| crystal | space group | case | theory | calculated E<sub>g</sub> (direct) [eV] | experiment |
|---|---|---|---|---|---|
| YLuO3 | P-3m1 | on the lattice of LaLuO3 | mBJ | 5.949 | - |
| lutetium niobate (LuNbO<sub>4</sub>) | P-4m2 | - | GGA-PBE | 1.953 | - |
| HfZrGe<sub>2</sub>O<sub>8</sub> | I-4 | biaxially strained by -2.25% in the (001) plane | HSE06@PBE | 6.195 | - |
| 3C-silicon carbide | - | - | GFN1-xTB (tight binding) | 3.830 | smallest direct gap 6.0 eV (cubic, 300 K) |
| boron nitride (BN) | P-6m2 | (0001) plane strained biaxially by +3%, remaining dimensions unchanged | GGA-PBE | 4.170 | BN (hexagonal layered, P63/mmc): smallest direct gap 6.36 eV (film, 300 K, photocurrent excitation spectroscopy) |
| Ag3AsS3 | R3c | - | MS2 | 1.777 | smallest direct gap 2.17 eV (optical absorption) |
| SnGe<sub>2</sub>SeTe<sub>2</sub> | P3m1 | +3.6% shear deformation between [0001] and [1-100] | r²SCAN | 0.292 | - |
| Al<sub>2</sub>AsSb | P-4m2 | uniaxial [110] strain of -2% | PBE+D3(BJ) | 0.649 | - |
| beta-sodium gallate | - | - | GGA-PBE | 2.858 | - |
| HfSSe | P3m1 | under an applied pressure of 1 GPa | LDA | 1.394 | - |
| AgBiS2 | R-3m | +2.4% uniaxial strain along [11-20] | GGA-PBEsol | 1.068 | - |
| Mg3ZnO4 | Pm-3m | - | GW (G₀W₀@PBE) | 5.509 | - |